Calculated properties

Calculations on Cr₃WMo₂C₆ (space group P3m1, trigonal) with TM (remark: doubtful: it includes the strain energy of another functional's geometry) yield a ΔHf of -0.09 eV/atom. Calculations on the (110) surface of Ti5Co4Cu (space group P4/mmm) (8.3 Å film) with r²SCAN (remark: doubtful) yield an E_surf of 2.15 J/m2. With MACE-MPA-0 (machine-learned potential), we obtain for MnAgIn₂Se₃S (space group Cm, monoclinic) a ΔHf of -0.43 eV/atom. With r²SCAN, we obtain for the (100) surface of V2AuS4 (space group Imm2) (7.8 Å film) an E_surf of 1.04 J/m2. With GGA-PBEsol, we obtain for NbNi₃ (space group P6₃/mmc, hexagonal) a V/N of 11.9 Å³ per atom. Experimentally, NbNi3 (Pmmn) has a volume of 12.32 Å³/atom (diffraction). With GGA-PBEsol, we obtain for NiCu₂Zn₃ (space group P4/mmm, tetragonal) a density of states N(E) averaged over approximately EF ± 0.2 eV of 0.352 states/eV per atom. With DFT-LDA, we obtain for the Mg₃Ir₂Cu (100) surface (space group Cmmm, orthorhombic) (slab thickness = 6.4 Å) (remark: doubtful: it includes the strain energy of another functional's geometry) an E_surf of 1.97 J/m2. Calculations on the dilithium metasilicate (110) surface (space group Cmc2₁, orthorhombic) (slab thickness = 4.7 Å) with r2SCAN+D3(BJ) yield an ionisation energy of 5.90 eV. With PET-OMat-S (machine-learned potential), we obtain for neutral lithium at an interstitial site (Liᵢ) in In₆As₅Sb (space group P1̄, triclinic) (24-atom cell, chemical potentials of the pure elements) a formation energy of -0.66 eV. With HSE, we obtain for V₇Sn (space group I4/mmm, tetragonal) a density of states N(E) averaged over approximately EF ± 0.4 eV of 0.758 states/eV per atom. Calculations on the CsH₂N (110) surface (space group P2₁/m, monoclinic) (slab thickness = 9.6 Å) with PBEsol+D3(BJ) yield an ionisation energy of 2.87 eV. With GGA-PBEsol, we obtain for the FeTi₂Si₂ (100) surface (space group P4/mbm, tetragonal) (slab thickness = 12.0 Å) a net magnetic moment μ of 0.14 μ_B/atom. Calculations on the YPd₃Au₄ (010) surface (space group Immm, orthorhombic) (slab thickness = 10.3 Å) with GGA-PBEsol yield a density of states N(E) averaged over approximately EF ± 0.2 eV of 0.358 states/eV per atom. With GGA-PBEsol, we obtain for a neutral thallium vacancy (V_Tl) in OsTlCl₆ (space group R3̄m, rhombohedral) (32-atom cell, chemical potentials of the pure elements) a formation energy of 2.44 eV. Calculations on Pb substituting for In (site 2 of 6) in In6NP3As2 (space group Pm) (1 in 12) with HSE yield a theoretical electronic gap between occupied and empty levels of 0.000 eV. With GGA-PBEsol, we obtain for a neutral hafnium vacancy (V_Hf) in ScHf₃N₄ (space group Pm3̄m, cubic) (32-atom cell, chemical potentials of the pure elements) (remark: doubtful) a formation energy of 3.34 eV. Calculations on a neutral Ba-on-La antisite in BaLa2RuO6 (space group R-3) (40-atom cell, from the pure elements) with HSE (remark: doubtful: it includes the strain energy of another functional's geometry) yield a formation energy of 2.28 eV. With r²SCAN, we obtain for the neutral lead self-interstitial (Pbᵢ) in K₂PbCr₂O₈ (space group R3̄m, rhombohedral) (26-atom simulation cell) a net magnetic moment of the simulation cell (spin only) of 2 μB and a highest spin moment of any atom of 0.767 μB. With GGA-PBEsol, we obtain for SrPtAgGa₂ (space group P4/nmm, tetragonal) a density of states N(E) averaged over approximately EF ± 0.2 eV of 0.525 states/eV per atom. Calculations on the Pd₄P (110) surface (space group I4₁/a, tetragonal) (slab thickness = 5.4 Å) with HSE yield a theoretical band gap of 0.00 eV. Calculations on the neutral francium self-interstitial (Frᵢ) in francium astatide (space group Pm3̄m, cubic) (32-atom simulation cell) with GGA-PBEsol (remark: doubtful: the moment doesn't fit the electron count, so bands are partly filled on this k-mesh) yield a net magnetic moment of the simulation cell (spin only) of 0.504 μB and a highest spin moment of any atom of 0.016 μB. With mBEEF, we obtain for tin replacing lanthanum (Sn_La) in Ba₂LaTaO₆ (space group R3̄, rhombohedral) (1 in every 4 substituted) (remark: doubtful) a net magnetic moment of the simulation cell (spin only) of 0.407 μB and a highest spin moment of any atom of 0.170 μB. With optB88-vdW, we obtain for the SrIrBN (100) surface (space group P4/nmm, tetragonal) (slab thickness = 16.9 Å) an E_vac − EF of 3.32 eV. With N12, we obtain for Sc₃Mn₂IrSn₃ (space group Amm2, orthorhombic) a density of states N(E) averaged over approximately EF ± 0.4 eV of 0.805 states/eV per atom, a spin polarisation in the vicinity of the Fermi level of -35.36 % and a highest spin moment of any atom of 2.626 μB.